| crystal | space group | system | experiment | theory | remark | result |
|---|---|---|---|---|---|---|
| BaMnCO$_{3}$F$_{2}$ | P6$_{3}$/m, #176 | K on the Ba site (K$_{\mathrm{Ba}}$), site fraction 1/6 | - | PBEsol | - | net spin moment of the cell 29 μB; largest spin moment on one atom 3.999 μB |
| 3R-MoS2 | R3m | - | MoS2 (2H, P63/mmc): hole mass = 0.8 m_e (in the basal plane, 20 K, ARPES) | GLLB-SC | - | hole mass (harmonic mean over directions) 0.733 m_e |
| CdHg$_{3}$S$_{2}$SeTe | Amm2, #38 | - | - | PBEsol | - | formation energy -0.2 eV/atom |
| PbCdSnS$_{3}$ | P3m1, #156 | (11$\bar{2}$0) face, 4.0 Å thick film | - | PBEsol+D3 | - | electron affinity 3.3 eV |
| TaNb$_{5}$C$_{3}$ | R3, #146 | Mo on the Ta site (Mo$_{\mathrm{Ta}}$), site fraction 1/4 | - | vdW-DF2 | - | substitution energy 0.7 eV |
| Ta$_{3}$Mo | C2/m, #12 | - | - | r2SCAN | - | formation energy -0.1 eV/atom |
| Au$_{4}$Cu$_{2}$Zn$_{3}$ | C2/m, #12 | - | - | r2SCAN | - | shortest distance between two atoms 2.640 Å |
| Zr$_{8}$Al$_{4}$CN$_{3}$ | P$\bar{3}$m1, #164 | Si on the Al site (Si$_{\mathrm{Al}}$) (site 2 of 2), site fraction 1/12 | - | r2SCAN | - | substitution energy -0.1 eV |
| NiZnGa | P4$_{2}$/mmc, #131 | - | - | HSE06 | - | bulk modulus 112 GPa |
| Sc$_{2}$Ir$_{2}$O$_{7}$ | Fd$\bar{3}$m, #227 | neutral O self-interstitial (O$_{\mathrm{i}}$), 44-atom supercell | - | HSE06 | - | density of states within about 0.4 eV of the Fermi level 0.208 states/eV per atom |
| TaWN | P4/nmm, #129 | (100) face, 6.1 Å thick film | - | HSE06 | - | density of states within about 0.2 eV of the Fermi level 0.516 states/eV per atom |
| Hf$_{3}$Ti$_{2}$Se$_{10}$ | C2/m, #12 | isolated sheet, 1-layer-thick film | - | rVV10 | - | ionization energy 5.5 eV |
| Ga3Al2P3Sb2 | Imm2 | (100) surface, 6.1 Å film | - | HISS | - | calculated smallest direct gap 1.292 eV |
| CaCrF$_{5}$ | C2/c, #15 | O on the F site (O$_{\mathrm{F}}$) (site 2 of 3), site fraction 1/20 | - | r2SCAN+rVV10 | doubtful: it includes the strain energy of another functional's geometry | substitution energy 2.6 eV |
| TiWSi | Pnma, #62 | (001) face, 8.0 Å thick film | - | HSE06 | doubtful: it includes the strain energy of another functional's geometry | surface energy 2.8 J/m2 |
| Mg$_{19}$Sn$_{2}$In$_{3}$ | P1, #1 | intermediate pair configuration | - | r2SCAN+D3(BJ) | doubtful: the reference from which the result counts may be unsound | interaction energy of the pair (negative for attraction) -0.003 eV |
| Zr2Ir3Ni3 | Pmmm | Fe substituting for Ir (site 3 of 3), 16.7% Fe | - | r2SCAN | - | lattice constant a 3.849 Å; lattice constant b 3.877 Å; lattice constant c 7.638 Å; mean distance from the doped site to its 12 nearest neighbours 2.740 Å; change in volume per atom -0.319 % |
| MgZn$_{5}$S$_{5}$Se | R3m, #160 | neutral Zn self-interstitial (Zn$_{\mathrm{i}}$), 36-atom supercell | - | HSE06 | - | calculated widest gap near the Fermi level 1.688 eV; calculated gap between filled and empty levels 1.688 eV |
| Ge$_{7}$Si$_{4}$C$_{3}$ | R3m, #160 | neutral vacancy on the Si sublattice (V$_{\mathrm{Si}}$) (site 4 of 4), 42-atom supercell, elemental reference states | - | PBEsol | - | formation energy 1.9 eV |
| InGa$_{3}$Se$_{4}$ | - | neutral vacancy on the Se sublattice (V$_{\mathrm{Se}}$) (site 2 of 4) in a sheet, 32-atom supercell | - | LDA | - | electron affinity 4.7 eV |
| YAgO | P4/nmm | - | - | r2SCAN-L | - | calculated band gap 0.0 eV |
| spodumene (LiAlSi$_{2}$O$_{6}$) | - | (001) face, 9.8 Å thick film | - | v2-sregTM | - | ionization energy 6.4 eV |
| Ti$_{5}$Te | Cmmm, #65 | neutral O in an interstitial position (O$_{\mathrm{i}}$), 36-atom supercell | - | r2SCAN | - | largest shift of a host atom 0.082 Å |
| Ba$_{3}$Ag$_{2}$Au$_{2}$In$_{2}$ | Cm, #8 | - | - | TM | doubtful: it includes the strain energy of another functional's geometry | formation energy -0.4 eV/atom |